We ran r²SCANh on cubic Ag24PaO4(PO4)7 (space group I23) and found that its calculated smallest valence-to-conduction band separation at the same k-point is 1.71 eV, its density is 6.70 g/cc and its signed distance to the hull of all other phases (positive above) is 37 meV per atom. We ran HSE06 on orthorhombic Na2SeO4 (space group Fddd) and found that its calculated smallest valence-to-conduction band separation at the same k-point is 5.69 eV. We ran HSE06 on Ba2BiI (space group C2/c) and found that its calculated smallest valence-to-conduction band separation at the same k-point is 1.26 eV and its calculated fundamental gap including spin–orbit effects is 0.83 eV. When monoclinic Y2MoO5 (space group C2/m) is calculated with HSE06, the calculated smallest valence-to-conduction band separation at the same k-point is 1.27 eV and the calculated fundamental gap including spin–orbit effects is 1.23 eV. We ran HSE06 on Tb2NBr3 (space group C2/m) (remark: 4f levels left out) and found that its calculated smallest valence-to-conduction band separation at the same k-point is 3.20 eV. We ran HSE06 on monoclinic Ba3Zr2S7 (space group P2_1/m) and found that its calculated smallest valence-to-conduction band separation at the same k-point is 1.48 eV. Measurements on Ba3Zr2S7 (P42/mnm) find a band gap of 1.28 eV (single crystal, 295 K, photoluminescence peak). We ran HSE06 on orthorhombic Tm3GaO6 (space group Cmc2_1) (remark: 4f levels left out) and found that its calculated smallest valence-to-conduction band separation at the same k-point is 5.44 eV and its calculated fundamental gap including spin–orbit effects is 5.31 eV. When Li6SbAs (space group I41/amd) is calculated with HSE06, the calculated smallest valence-to-conduction band separation at the same k-point is 1.50 eV, the calculated fundamental gap including spin–orbit effects is 1.25 eV, the density is 3.14 g/cc and the signed distance to the hull of all other phases (positive above) is 17 meV per atom. We ran HSE06 on hexagonal CrW6Mo7Te28 (space group P-6) and found that its calculated smallest valence-to-conduction band separation at the same k-point is 0.92 eV and its calculated fundamental gap including spin–orbit effects is 0.81 eV. We ran HSE06+D3 on monoclinic Al2S3 (space group Cc) and found that its calculated smallest valence-to-conduction band separation at the same k-point is 4.02 eV and its density is 2.42 g/cc. Experiment gives Al2S3 (wurtzite, P63mc) a density of 2.55 g/cm³. Experiment gives Al2S3 (α, P61) a band gap of 4.1 eV (300 K). When ilmenite-type MgSnO3 is calculated with HSE06, the calculated smallest valence-to-conduction band separation at the same k-point is 4.82 eV, the density is 5.64 g/cc and the signed distance to the hull of all other phases (positive above) is 15 meV per atom. We ran HSE06 on monoclinic HfZrO4 (space group P2_1) and found that its calculated smallest valence-to-conduction band separation at the same k-point is 5.85 eV. We ran r²SCAN+U on monoclinic Fe2Mo3O12 (space group P2_1/c) and found that its calculated smallest valence-to-conduction band separation at the same k-point is 2.96 eV and its calculated fundamental gap including spin–orbit effects is 2.95 eV. When Ba16O15(O2) (space group I4/mmm) is calculated with HSE06, the calculated smallest valence-to-conduction band separation at the same k-point is 3.31 eV. When monoclinic CaAl2O4 (space group P2_1/m) is calculated with HSE06, the calculated smallest valence-to-conduction band separation at the same k-point is 6.91 eV. When monoclinic HfV2O6 (space group C2/m) is calculated with r²SCAN+U+rVV10, the calculated smallest valence-to-conduction band separation at the same k-point is 1.46 eV. When triclinic AlSi2B4O5N4(OH) (space group P-1) is calculated with HSEsol, the calculated smallest valence-to-conduction band separation at the same k-point is 5.83 eV, the density is 2.48 g/cc and the signed distance to the hull of all other phases (positive above) is 19 meV per atom. We ran HSE06 on tetragonal K2Ba5Mg4Mn8As12 (space group I4/mmm) and found that its calculated smallest valence-to-conduction band separation at the same k-point is 1.20 eV. When cubic LuBiS3 (space group P2_13) is calculated with HSE06, the calculated smallest valence-to-conduction band separation at the same k-point is 2.90 eV. When smithite (AgAsS2) (space group C2/c) is calculated with r²SCAN+rVV10, the calculated smallest valence-to-conduction band separation at the same k-point is 1.60 eV. As measured, AgAsS2 (C2/c) has a band gap of 1.95 eV (powder, diffuse reflectance absorption edge). When rhombohedral LiPdF6 (space group R-3) is calculated with HSE06, the calculated smallest valence-to-conduction band separation at the same k-point is 1.29 eV. When tetragonal KLuGa2S5 (space group P-4m2) is calculated with r²SCAN+rVV10, the calculated smallest valence-to-conduction band separation at the same k-point is 0.61 eV. We ran HSE06 on monoclinic Cu2ReBr6 (space group P2_1/c) and found that its calculated smallest valence-to-conduction band separation at the same k-point is 1.82 eV and its calculated fundamental gap including spin–orbit effects is 1.70 eV. We ran HSE06 on CaSnSe2 (space group Imma) and found that its calculated smallest valence-to-conduction band separation at the same k-point is 0.70 eV and its calculated fundamental gap including spin–orbit effects is 0.59 eV. We ran HSE06 on cubic La3Au3Sb4 (space group I-43d) and found that its calculated smallest valence-to-conduction band separation at the same k-point is 1.04 eV and its calculated fundamental gap including spin–orbit effects is 0.77 eV. As measured, it has a smallest direct gap of 0.7 eV (polycrystal, optical reflectivity) and a band gap of 0.15 eV (polycrystal, optical reflectivity). When monoclinic CsRbGaAlSe4 (space group C2) is calculated with HSE06, the calculated smallest valence-to-conduction band separation at the same k-point is 3.46 eV and the calculated fundamental gap including spin–orbit effects is 3.43 eV. When AgZn2InS4 (space group I-4) is calculated with HSE06, the calculated smallest valence-to-conduction band separation at the same k-point is 2.10 eV and the calculated fundamental gap including spin–orbit effects is 2.10 eV. In the lab, Ag0.5In0.5ZnS2 (alloy) shows an optical gap of 1.95 eV (solid solution of ZnS and AgInS2). When monoclinic NaCu3HfSnO6 (space group C2) is calculated with r2SCAN, the calculated smallest valence-to-conduction band separation at the same k-point is 1.74 eV. When tetragonal Ga2CrS4 (space group I-4) is calculated with HSE06, the calculated smallest valence-to-conduction band separation at the same k-point is 2.44 eV and the calculated fundamental gap including spin–orbit effects is 2.39 eV. We ran HSE06 on hexagonal GdTa7O19 (space group P-6c2) and found that its calculated smallest valence-to-conduction band separation at the same k-point is 4.80 eV. We ran HSE06+D3 on monoclinic Li2Al2Te3Se (space group C2) and found that its calculated smallest valence-to-conduction band separation at the same k-point is 3.01 eV and its density is 4.17 g/cc. When rhombohedral KGdO2 (space group R-3m) is calculated with HSE06, the calculated smallest valence-to-conduction band separation at the same k-point is 5.33 eV and the calculated fundamental gap including spin–orbit effects is 5.26 eV.